| Crystal | Symmetry | Case | Functional | Result | measured |
|---|---|---|---|---|---|
| monoclinic ordered Sn0.5Ge0.25Si0.25 | Pm | - | MACE-MPA-0 (machine-learned potential) | formation energy 0.10 eV/atom | - |
| ZnMn3O7 | R-3 | - | PBE+U | lattice constant a 7.696 angstrom; cell length c 14.53 angstrom | a = 7.55, c = 14.22 Å (X-ray diffraction) |
| rhombohedral FeNi | R-3m | - | PW91 | density of states within about 0.2 eV of the Fermi energy 0.906 states/eV per atom; avg. Fermi velocity vF 3.464 10⁵ m/s; spin polarization near the Fermi level -65.44 %; largest local magnetic moment (spin contribution) 2.613 μB; energy per atom referenced to the CsCl-type structure -57.10 meV per atom | FeNi (alloy, Fm-3m): ordered moment = 2.6 μB (for Fe, neutron diffuse scattering) |
| ScInGa2O6 | P-3m1 | - | DFT-PBEsol | softest optical mode frequency at q = 0 (negative if unstable) 95.26 cm^-1; average ε∞ 4.515; direction-averaged n(0) 2.125; optical anisotropy Δn (ne − no) -0.016 | - |
| monoclinic ordered InP0.375As0.625 | P2 | - | GFN1-xTB (tight binding) | isotropic shear modulus μ (Hill approximation) 17.71 GPa; E_Hill 48.19 GPa; Poisson's ratio (Hill) 0.361; Vickers hardness predicted by an empirical model 2.674 GPa; aggregate compressional wave velocity VP 3.939 km s⁻¹; transverse sound velocity vt of the polycrystalline aggregate 1.838 km s⁻¹ | - |
| Ti3C2Sn MAX phase | P63/mmc | - | DFT-PBEsol | density of states within about 0.4 eV of the Fermi energy 0.332 states/eV per atom | - |
| SrCaFe2O6 | P4/mmm | +3% biaxial strain in the (100) plane | DFT-PBE | calculated band gap Eg 0.00 eV | - |
| orthorhombic Sb2Se3 | - | biaxially strained by +1% in the (100) plane | PBE+D3(BJ) | cell volume per atom 26.6 Å³/atom | unstrained Sb2Se3 (Pnma): volume = 26.92 Å³/atom (diffraction) |
| hexagonal ordered AlSe0.5S0.5 | P-6m2 | - | PBE+D3(BJ) | total (electronic + ionic) dielectric constant 8.3 | - |
| trigonal ordered Ga0.5Al0.5As0.5Sb0.5 | P3m1 | biaxially strained by -1.6% in the (0001) plane | DFT (LDA) | total energy per atom referenced to zero strain 6.218 meV per atom; average in-plane stress (tensile positive) -2.555 GPa | - |
| tetragonal BaFe2As2 | I4/mmm | - | optB88-vdW | cell volume per atom 20.4 Å³/atom | volume = 20.43 Å³/atom (293 K, diffraction) |
| Sn3GeO8 | I-42m | on the lattice of Zr3GeO8 | r²SCAN+rVV10 | calculated band gap Eg 1.19 eV | - |
| tetragonal WP | I41md | - | DFT-PBEsol | formation energy -0.45 eV/atom | - |
| tetragonal ordered Ta0.5Nb0.5P | P4/mmm | - | DFT-r2SCAN | formation energy -0.59 eV/atom | - |
| monoclinic ordered Sn0.75Ge0.25O | Cm | - | rVV10 | distance from Ge to its farthest first-shell neighbor 1.982 angstrom | - |
| HfPt3Si4 | Pm | +1.6% uniaxial strain along [100] | DFT-r2SCAN | density of states within about 0.2 eV of the Fermi energy 0.444 states/eV per atom; total energy per atom referenced to zero strain 1.817 meV per atom; uniaxial stress σ (positive in tension) 2.214 GPa | - |
| orthorhombic InAl2As2Sb | Imm2 | [001] axis strained uniaxially by -3% | MACE-MPA-0 (machine-learned potential) | cell volume per atom 27.0 Å³/atom | - |
| Co2NiGe6 | P-3m1 | - | SevenNet-0 (machine-learned potential) | cell volume per atom 15.4 Å³/atom | - |
| B2 MnHg | - | - | PBEsol+SOC | magnetic moment 0.00 μB per atom | - |
| rhombohedral Ge2BiSb3Te8 | R3m | biaxially strained by +1% in the (0001) plane | DFT-PBE | calculated band gap Eg 0.00 eV | - |
| monoclinic Ga2NP | Pm | - | DFT (LDA) | calculated band gap Eg 0.00 eV | - |
| Mg4SnGeSi2O12 | P1 | +1% biaxial strain in the (100) plane | SevenNet-l3i5 (machine-learned potential) | total energy per atom referenced to zero strain 1.041 meV per atom; average in-plane stress (tensile positive) 1.337 GPa | - |
| monoclinic CsCrP2Te7 | C2 | - | DFT-PBE | cell volume per atom 40.2 Å³/atom | - |
| BaAl2ZrO6 | R32 | - | GLLB-SC | calculated min. direct gap 5.730 eV | - |